Simulation summary

[HSE06 hybrid DFT] FrCs₃I₄ (francium cesium iodide) in Cmmm, no. 65: calculated smallest valence-to-conduction band gap at the same k-point = 4.754 eV, G_VRH = 4.13 GPa, VRH Young's modulus = 10.68 GPa, Poisson's ratio from the Hill-averaged bulk and shear moduli = 0.293, longitudinal wave velocity of the polycrystalline aggregate = 1.910 km/s, isotropic aggregate V_S = 1.033 km/s
[SCAN+rVV10] YAuO₂ (yttrium gold oxide) in R-3m, no. 166 (remark: doubtful): directionally averaged hole effective mass (harmonic mean) = 0.525 m0
[r2SCAN meta-GGA] AgCuSn in P-6m2, on the lattice of AgCuGa: density of states within about 0.2 eV of the Fermi energy = 0.222 states/eV per atom, average Fermi velocity = 9.700 10⁵ m/s
[r2SCAN meta-GGA] Rh2Al2Sn in P-3m1: ρ = 7.516 g/cm³, average nearest-neighbor distance = 2.499 Å, a-axis lattice constant = 4.338 Å, c = 5.130 Å, average of the 11 shortest interatomic distances from the Al site = 2.841 Å
[r2SCAN+D3(BJ)] Li₂H₆PtO₆ in P-3, no. 147, (0001) plane strained biaxially by -2.25%: lowest zone-center optical phonon frequency (negative if imaginary) = 185.2 1/cm
[HSE06 hybrid DFT] intermetallic Nb₃W₅ in Cmmm, no. 65: V/N = 16.4 A^3/atom
[r2SCAN meta-GGA] Y₄In₂O₉ (yttrium indium oxide) in Cm, no. 8: V/N = 13.3 A^3/atom
[PET-MAD-S 1.6 (machine-learned potential)] silica (SiO₂) in I-42d, no. 122: relative energy E_rel (reference: C2221 structure) = -3.22 meV/atom
[DFT (PBEsol)] GaPOS₃ in P1, no. 1: elastic-constant Debye temperature T_D = 304.3 K
[HISS] V₂CuSi (vanadium copper silicide) in P4/mmm, no. 123: bulk modulus B = 204 GPa
[r2SCAN meta-GGA] BaCu₃Si (barium copper silicide) in R3m, no. 160: density of states within about 0.2 eV of the Fermi energy = 0.287 states/eV per atom
[mBEEF] intermetallic CoPdAg₂In in P3m1, no. 156: V/N = 18.2 A^3/atom
[PET-OMAD-S (machine-learned potential)] KNaAg2Se2 in P-3m1: formation enthalpy = -0.61 eV/atom
[DFT (PBEsol)] Ta₂Ti₃N₅ (tantalum titanium nitride) in P-6m2, no. 187, at the lattice parameters of Ta₂W₃N₅: calculated electronic band gap = 0.00 eV
[WC] L12 tantalum trialuminide: V/N = 15.7 A^3/atom [experimental value: TaAl3 (I4/mmm): volume 15.75 Å³/atom (293 K, diffraction)]
[r2SCAN meta-GGA] MgZnHgO₃ (magnesium zinc mercury oxide) in P2/m, no. 10, -2% strain applied along the [001] axis: strain energy = 0.938 meV/atom, σ (uniaxial, tension positive) = -1.410 GPa
[r2SCAN+D3(BJ)] In3GaBi4S4 in P1: directionally averaged hole effective mass (harmonic mean) = 0.234 m0, frequency of the highest optical mode at Γ in the computed cell = 291.0 1/cm, mixing enthalpy with respect to C2/m InBiS and C2/m GaBiS = 0.601 meV/atom
[DFT (PBEsol)] SrSnTeO6 in P312: average electron effective mass = 0.42 m0
[r2SCAN+rVV10] Sc₃MgO (scandium magnesium oxide) in Pm-3m, no. 221, at the lattice parameters of Sc₃ZnO: density of states within about 0.2 eV of the Fermi energy = 0.448 states/eV per atom, orientationally averaged unscreened plasma frequency = 3.081 eV, ⟨ρλ⟩ (orientational average) = 19.09 10⁻¹⁶ Ω m²
[vdW-DF-cx] C₂NbMo₃ in P-3m1, no. 164 (remark: doubtful: it includes the strain energy of another functional's geometry): mixing enthalpy with respect to P-3m1 CMo₂ and P-3m1 CNb₂ = -29.09 meV/atom
[rev-vdW-DF2] InGeBiS in P3m1: V/N = 29.2 A^3/atom
[DFT (PBEsol)] CsRbPdH₄ (cesium rubidium palladium hydride) in Pmmm, no. 47: calculated smallest valence-to-conduction band gap at the same k-point = 1.650 eV
[DFT-LDA] AlGaP2 in P-4m2, 4 + 4 superlattice: V/N = 20.1 A^3/atom
[rev-vdW-DF2] 3R-tungsten disulfide in R3m, no. 160, (0001) plane strained biaxially by -2.4%: strain energy = 20.46 meV/atom, avg. in-plane stress (+ = tension) = -7.583 GPa
[PET-MAD-S 1.6+D3(BJ) (machine-learned potential)] Ca3Zn3Bi2SbH3 in R3: G_VRH = 27.70 GPa, VRH Young's modulus = 69.44 GPa, frequency of the highest optical mode at Γ in the computed cell = 1404 1/cm, mixing enthalpy with respect to P3m1 CaZnSbH and P3m1 CaZnBiH = 0.056 meV/atom, Poisson's ratio from the Hill-averaged bulk and shear moduli = 0.254, longitudinal wave velocity of the polycrystalline aggregate = 3.733 km/s
[DFT (PBEsol)] PtTl₂Br₅F in I4mm, no. 107 (remark: doubtful): direction-averaged optical dielectric constant = 5.335, zero-frequency electronic refractive index (directional average) = 2.310
[r2SCAN+SOC] KF2 in I4/mmm: calculated electronic band gap = 0.00 eV
[HSE06 hybrid DFT] Cu3Au-type SnPt₃, (111) plane strained biaxially by +0.5%: density of states within about 0.2 eV of the Fermi energy = 0.232 states/eV per atom, average Fermi velocity = 3.578 10⁵ m/s, strain energy = 0.779 meV/atom, avg. in-plane stress (+ = tension) = 1.557 GPa
[revM11] Cd2Sc3InO8 in R-3m, -3.6% biaxial strain in the (0001) plane, other dimensions held: calculated smallest valence-to-conduction band gap at the same k-point = 10.08 eV
[r2SCAN-L] BaPdGe₃ (barium palladium germanide) in I4mm, no. 107, under 2 GPa pressure: density of states within about 0.2 eV of the Fermi energy = 0.403 states/eV per atom
[DFT (PBEsol)] intermetallic Mg₃AuAg₂ in P4/mmm, no. 123: elastic stiffness constant C33 = 98.49 GPa, elastic stiffness constant C44 = 60.26 GPa, orientationally averaged unscreened plasma frequency = 7.902 eV, basal-plane Drude plasma energy ħω_p = 8.024 eV, c-axis Drude plasma frequency = 7.651 eV, ⟨ρλ⟩ (orientational average) = 9.942 10⁻¹⁶ Ω m²
[HSE06 hybrid DFT] NaAgGa₂Te₄ (sodium silver gallium telluride) in I-4, no. 82 (remark: doubtful: the cell and its end members may not have kept one structure): mixing enthalpy with respect to I-42d AgGaTe₂ and I-42d NaGaTe₂ = 19.39 meV/atom